Simulation summary

| formula | symmetry | system | functional | result | measured |
|---|---|---|---|---|---|
| orthorhombic K$_{2}$O$_{2}$ | Cmce, orthorhombic | - | HSE06 | calculated band gap E$_{g}$ 4.14 eV | - |
| orthorhombic Y$_{3}$CuSn$_{2}$(201) | Pnma, orthorhombic | - | r2SCAN+rVV10 | E$_{surf}$ 1.34 J/m^2 | - |
| hexagonal NaHg$_{2}$O$_{2}$I | P6$_{2}$22, hexagonal | - | r2SCAN+rVV10 | volume per atom 21.2 Å³/atom | volume = 21.50 Å³/atom (diffraction) |
| sellaite (MgF$_{2}$) | - | non-spin-polarized | r2SCAN | crystal density 3.18 g cm⁻³; cohesive energy 4.99 eV/atom | MgF2 (P42/mnm): density = 3.18 g/cm³ (Irtran-1), cohesive energy = 5.08 eV per atom |